With PBE+SOC, we obtain for Rb2Mg2SbBi (space group P4mm) (under uniaxial strain of +2% in the [001] direction) a calculated minimum direct band gap of 0.240 eV. With GW (G0W0@PBE), we obtain for MgCdZnS3 (space group P3m1) a calculated minimum direct band gap of 2.830 eV. Calculations on ZrSi5N8 (space group Pm) (+3% biaxial strain in (010), no Poisson relaxation) with GFN1-xTB (tight binding) yield a calculated minimum direct band gap of 1.435 eV. Experiment gives unstrained TiO2 (anatase, I41/amd) a smallest direct gap of 3.98 eV (experiment quoted from earlier work). Calculations on TiO2 (space group I41/amd) (on the lattice of HfO2) with PBE0 yield a calculated minimum direct band gap of 4.062 eV. Experimentally, unstrained WS2 (3R, R3m) has a smallest direct gap of 2.06 eV (77 K, A exciton transition energy, exciton binding not added). With LDA (VWN), we obtain for 3R-WS2 (+2.4% [1-100]/[0001] shear strain) a calculated minimum direct band gap of 1.887 eV. With DFT (LDA), we obtain for Ga2ScYN4 (space group Cm) a calculated minimum direct band gap of 1.440 eV. With LAK, we obtain for Pb4SnSeTe4 (space group R3m) a calculated minimum direct band gap of 0.960 eV. Calculations on Nb2SrBa3O9 (space group P-3m1) with BLYP yield a calculated minimum direct band gap of 3.022 eV. With GW (G0W0@LDA), we obtain for Al3As2Sb (space group P3m1) (+1.5% [11-20]/[1-100] shear strain) a calculated minimum direct band gap of 1.101 eV. Calculations on ScAlN2 (space group C2/m) (+3% biaxial strain in the (001) plane) with GW (G0W0@PBE) yield a calculated minimum direct band gap of 2.762 eV. With HSE06@PBE, we obtain for BiGaO3 (space group R3c) a calculated minimum direct band gap of 4.627 eV. When unstrained LiCl (Fm-3m) is measured, the band gap is 9.4 eV. With DFT-PBE, we obtain for rock salt LiCl (biaxial ε∥ = +1%, (111) plane) a calculated minimum direct band gap of 6.416 eV.